crystal; symmetry; functional; remark; result; experiment
Sn₂Ge₅Te₂I₁₀; No. 164; HSE06 hybrid DFT; -; theoretical electronic band gap 1.27 eV; -
LaPtTe; No. 194; r²SCAN+rVV10; -; E_form -1.32 eV/atom; -
Cs₂CaSnBr₆; No. 225; G0W0 with the Bethe-Salpeter equation (from r²SCAN); -; "theoretical optical gap E_opt from G_0W_0 plus the Bethe-Salpeter equation 4.65 eV; lowest G₀W₀-BSE excitation energy at Q = 0 4.65 eV; theoretical E_b of the optical-gap exciton 0.49 eV"; -
AgGdSe₂; No. 109; r2SCAN meta-GGA; -; "site magnetic moment (max.) 6.98 μB; saturation magnetic polarisation J_s 0.00 T; ferromagnetic stabilization energy relative to the lowest competing magnetic order -5 meV per magnetic atom"; -
Hf2(CN2)N2; P-3m1; r²SCAN+rVV10; -; decomposition energy (negative if stable) -35 meV atom⁻¹; -
RuReBr2Cl4; C2/m; r²SCAN+rVV10; -; net spin moment 0.00 μB/atom; -
MnWO₄; No. 109; DFT (PBEsol); -; V/N 11.0 Å³/atom; MnWO4 (P2/c): volume = 11.50 Å³/atom (diffraction)
GdBi3O6; C2/m; r²SCAN+rVV10; -; V/N 17.8 Å³/atom; -
LaCoO3; P-1; r²SCANh; -; "theoretical smallest direct band-gap energy E_g,dir 1.96 eV; mass density 7.19 g/cm³"; LaCoO3 (R-3c): band gap = 0.3 eV (at an unstated temperature, by optical conductivity), density = 7280 kg/m³ (298 K, theoretical density from lattice constants)
Na₂CuGaP₂; No. 72; r²SCAN+rVV10; -; "mass density 3.73 g/cm³; cohesion energy 3.20 eV/atom"; -
Be₄As₂Te; No. 119; r²SCAN+rVV10; -; E_form -0.23 eV/atom; -
Zr₄InGe₇; No. 119; r2SCAN meta-GGA; -; "mass density 7.32 g/cm³; decomposition energy (negative if stable) 21 meV atom⁻¹; cohesion energy 4.95 eV/atom; density of states at the Fermi level 0.23 per eV per atom"; -
KBeH₃; No. 12; HSE06 hybrid DFT; -; V/N 13.7 Å³/atom; KBeH3 (P21/c): volume = 16.82 Å³/atom (diffraction)
La₂CrVO₆; No. 12; r²SCAN+U; the magnetic order is undecided; net spin moment 0.10 μB/atom; -
Lu₂Mn₃Fe; No. 166; r2SCAN meta-GGA; -; "site magnetic moment (max.) 3.60 μB; saturation magnetic polarisation J_s 0.00 T; magnitude of the spin polarization at the Fermi level 0.0 %; ferromagnetic stabilization energy relative to the lowest competing magnetic order -145 meV per magnetic atom"; -
ClF₅; No. 62; r2SCAN meta-GGA; -; "strongest IR peak position 650 cm-1; integrated intensity of the strongest infrared band 832 km/mol per formula unit; volume-normalized sum of all IR mode intensities 22.07 km/mol per Å³; ratio of strongest-line to total infrared intensity (I_max/I_tot) 44 %; highest Γ-point phonon frequency without LO–TO splitting 748 cm-1"; -